* orthorhombic CN2Ti3 (Immm), +2.4% biaxial strain in (010), no Poisson relaxation: WC electronic density of states near the Fermi level (within about 0.2 eV) 0.380 states/eV per atom
* monoclinic IrP2 (P21/c): DFT-PBEsol volume 15 A^3/atom
* trigonal Co2MnRuSi2 (P-3m1): PET-OMat-S (machine-learned potential) volume 12 A^3/atom
* CuGaS2 (P4/mmm), -2.4% uniaxial strain along [001]: r2SCAN+rVV10 min. optical phonon freq. at Γ (imag. as negative) -38.88 cm⁻¹
* CdZnSSe (P3m1): PBEsol0 calculated E_gap 2.3 eV; vs lab value: Cd0.5Zn0.5S0.5Se0.5 (wurtzite, P63mc): band gap = 2.43 eV (film, 300 K, optical transmission)
* monoclinic Co6Pd (C2/m), -3% biaxial strain in (100), no Poisson relaxation: DFT-PBEsol electronic density of states near the Fermi level (within about 0.2 eV) 1.023 states/eV per atom, spin polarization near EF -67.47 %, max. atomic spin moment ms 1.629 μ_B, average of the two in-plane principal stresses (tension taken as positive) -18.02 GPa
* α-Cr: SevenNet-l3i5 (machine-learned potential) volume 12 A^3/atom; vs lab value: volume = 11.99 Å³/atom (diffraction)
* cubic Mg3Se4Zn (P-43m): DFT-PBE hole conductivity effective mass (directional harmonic mean) 0.431 m0, Voigt–Reuss–Hill shear modulus 18.20 GPa, modulus of elasticity (Hill average) 48.47 GPa, elastic constant C11 62.52 GPa, elastic constant C12 40.63 GPa